1. strontium niobium oxide Sr₂NbO₄ in I4/mmm: r2SCAN+rVV10 bulk elastic modulus 145 GPa
2. GdZr7O15F in P1, temperature: 1000: PET-OMat corrected by r2SCAN difference between the highest and lowest linear thermal expansion coefficients along the crystallographic axes over 300–1000 K, from molecular dynamics with a DFT-corrected machine-learning potential 15.0 ppm/°C
3. strontium titanium tin oxide Sr₁₅Ti₁₆SnO₄₈ in Cm: DFT-HSE06 magnetic moment 0.0 μ_B/atom
4. TcNbTi₁₀Pb₁₂O₃₆ in Fmm2: DFT-r2SCAN largest local moment 2.19 μB, μ0M 0.00 T, energy of the lowest non-ferromagnetic order relative to the ferromagnetic state -12 meV per magnetic atom
5. RbTi3TaSi6As2 in Amm2: DFT-r2SCAN bulk elastic modulus 96 GPa
6. half-Heusler LiCdP in F-43m: DFT-HSE06 calculated energy band gap 1.5 eV; vs experiment: band gap 1.3 eV (half-Heusler)
7. barium yttrium oxide BaY₅O₈ in Pmn2₁: DFT-r2SCAN crystallographic density Dx 5.81 g/cm^3, signed distance to the hull of all other phases (positive above) 96 meV/atom, E_coh 6.81 eV/atom, DOS at the Fermi level 0.03 per eV per atom
8. titanium telluride Ti₅Te₄ in I4/m: DFT-r2SCAN ΔHf -0.8 eV/atom
9. tantalum diantimonide in C2/m: DFT-r2SCAN crystallographic density Dx 10.33 g/cm^3, signed distance to the hull of all other phases (positive above) -55 meV/atom, E_coh 4.53 eV/atom, DOS at the Fermi level 0.11 per eV per atom
10. MgSc4HfN6 in C2/m: DFT-r2SCAN crystallographic density Dx 5.71 g/cm^3, signed distance to the hull of all other phases (positive above) 1 meV/atom, E_coh 6.43 eV/atom
11. Mg4Ti3O10 in C2: DFT-HSE06 ΔHf -3.0 eV/atom
12. MoZr₂CN₂ in I4/mmm: DFT-r2SCAN magnetic moment 0.0 μ_B/atom
13. Ga₁₇BiLa₆Ca₆O₆S₃₆ in P1: DFT-HSE06 ΔHf -1.6 eV/atom
14. gallium hafnium oxide Ga₄Hf₃O₁₂ in C2/m: DFT-r2SCAN cell volume per atom 12 Å³ per atom
15. GeTe₃ in P-3m1: r2SCAN+rVV10 crystallographic density Dx 6.64 g/cm^3, signed distance to the hull of all other phases (positive above) 100 meV/atom, E_coh 2.83 eV/atom, DOS at the Fermi level 0.53 per eV per atom
16. cubic antiperovskite Sr₃SiO in Pm-3m: r2SCAN+rVV10 cell volume per atom 25 Å³ per atom; vs experiment: Sr3SiO (Pnma): volume 25.54 Å³/atom (diffraction)
17. Nb3Te2Br4 in P-1: r2SCAN+D4 bulk elastic modulus 25 GPa
18. Zn3V2O8 in P4332: r2SCAN+U crystallographic density Dx 4.91 g/cm^3, signed distance to the hull of all other phases (positive above) 14 meV/atom; vs experiment: Zn3V2O8 (Cmce): density 5000 kg/m³, or 5 g/cm³
19. Ga₈PbO₁₂F₄ in C2/m: G0W0 from r2SCAN (with r2SCAN's spin-orbit coupling added) smallest direct bandgap in single-shot GW (G₀W₀) with spin–orbit effects 3.74 eV, calculated Eg,dir − Eg (G0W0+SOC) 0.04 eV
20. HfCdY₂Rb₄O₈ in Cmce: DFT-HSE06 calculated energy band gap 4.4 eV
21. K₃Ag₃Bi₂ intermetallic in R-3m, Hᵢ defect: the study of a defect (r2SCAN, against HSE06's band edges) defect formation energy at mid-gap under the most favorable growth conditions 1.51 eV
22. IrN₃F₃ in P2₁2₁2₁, (011) surface plane: DFT-r2SCAN (remark: on (011), next to F and Ir) E_ads(dissociated H₂, adjacent fragments, r2SCAN) -0.76 eV
23. CdMg₄Na₃OF₁₁ in Pm: DFT-HSE06 calculated minimum vertical gap between the valence and conduction bands 4.70 eV, calculated band-gap energy (incl. SOC) 4.69 eV
24. Hf₂Al₂Ca₃SiO₁₂ in I4₁/acd, site: Ca2: an estimate of Ce³⁺'s light (r2SCAN+U ΔSCF and a learned potential's force constants, scaled to measurement) estimated Ce³⁺ 5d→4f emission energy 2.70 eV
25. BiNaKRbTe₃ in P2₁3: G0W0 from r2SCAN (with r2SCAN's spin-orbit coupling added) smallest direct bandgap in single-shot GW (G₀W₀) with spin–orbit effects 2.43 eV, calculated Eg,dir − Eg (G0W0+SOC) 0.08 eV
26. BeHf4Zr2Cl12 in P-1: r2SCANh magnetic moment 0.0 μ_B/atom
27. silver cadmium oxide Ag₂CdO₄ in Fd-3m: DFT-r2SCAN ΔHf -0.3 eV/atom
28. realgar (arsenic monosulfide) in P2₁/c, P_S defect: the study of a defect (r2SCAN+rVV10, against HSE06's band edges) defect formation energy at mid-gap under the most favorable growth conditions 1.10 eV
29. KSiON in P2₁2₁2₁: DFT-r2SCAN cell volume per atom 13 Å³ per atom
30. copper germanide Cu₅Ge in C2/m: DFT-r2SCAN shear modulus of elasticity 50 GPa, elastic modulus (E) 135 GPa
31. BaTcO3 in Pm-3m, (210) surface: DFT-r2SCAN surface energy per unit area 1.6 J/m²
32. c-Zr3N4 in I-43d, (110) surface: DFT-r2SCAN surface energy per unit area 2.2 J/m²